Simulation summary

| Formula | Symmetry | Case | measured | Functional | Remark | Result |
|---|---|---|---|---|---|---|
| RuTa4Te4 | No. 124 | - | - | r2SCAN meta-GGA | the magnetic order is undecided | highest magnetic moment on any atom 0.17 Bohr magnetons; spontaneous magnetization 0.00 T; absolute spin polarisation at the Fermi level 0.00 %; E(lowest non-FM order) − E(FM) -1 meV per magnetic atom |
| LaAlSi | I41md | - | - | r2SCAN meta-GGA | - | computed band gap Eg 0.00 eV |
| CdSc2Te4 | No. 227 | - | - | r2SCAN+rVV10 | - | ρ 5.35 g cm⁻³; E_hull (compound itself excluded from the hull) 9 meV/atom; E_coh per atom 3.99 eV/atom |
| Ir3LaNi2 | No. 38 | - | - | r2SCAN meta-GGA | - | ρ 14.20 g cm⁻³; E_hull (compound itself excluded from the hull) 89 meV/atom; E_coh per atom 6.13 eV/atom; Fermi-level density of states 1.01 per eV per atom |
| Sr3P2O | R-3c | (0001) surface | - | r2SCAN meta-GGA | - | surface energy per unit area 0.75 J/m² |
| Mo3OsPt2 | P21/m | - | - | r2SCAN meta-GGA | - | ρ 15.99 g cm⁻³; E_hull (compound itself excluded from the hull) -41 meV/atom; E_coh per atom 6.32 eV/atom; Fermi-level density of states 0.47 per eV per atom |
| Ga2La2Sb | No. 166 | - | - | r2SCAN meta-GGA | - | formation energy per atom -1.06 eV/atom |
| CdSe2Zn | No. 115 | - | CdSe2Zn (alloy, F-43m): band gap = 2.1 eV (experimental value quoted from Adachi's 2009 compilation) | HSE06 hybrid DFT | - | computed minimum direct band gap 1.84 eV |
| RaSe5Sn2 | No. 55 | (201) slab | - | r2SCAN+rVV10 | perhaps lowered by a distortion | surface energy per unit area 0.36 J/m² |
| HoO14Ti4Y3 | No. 15 | - | - | r2SCAN meta-GGA | - | shear modulus μ 110 GPa; elastic modulus 281 GPa |
| CuO2Y | No. 62 | nonmagnetic calculation | - | r2SCAN+U | - | formation energy per atom -2.66 eV/atom |
| Ge3O16Ta4 | No. 217 | - | - | HSE06 hybrid DFT | - | magnetic moment 0.00 μB/atom |
| chalcopyrite copper indium selenide | No. 122 | - | shear modulus = 21.81 GPa (polycrystal, 295 K, from pulse-echo speeds of sound), Young's modulus = 68.8 GPa (chalcopyrite, ultrasound) | r2SCAN meta-GGA | - | shear modulus μ 23 GPa; elastic modulus 62 GPa |
| InNiSb2 | No. 122 | (110) slab, nonmagnetic calculation | - | r2SCAN+rVV10 | - | surface energy per unit area 0.41 J/m² |
| β-gallium monosulfide | - | - | density = 3.86 g/cm³ (hexagonal (lamellar)) | r2SCAN meta-GGA | - | ρ 3.73 g cm⁻³; E_hull (compound itself excluded from the hull) -95 meV/atom; E_coh per atom 3.66 eV/atom |
| F6PaRb | No. 67 | - | volume = 17.73 Å³/atom (diffraction) | r2SCAN+rVV10 | - | volume 17.5 Å^3/atom |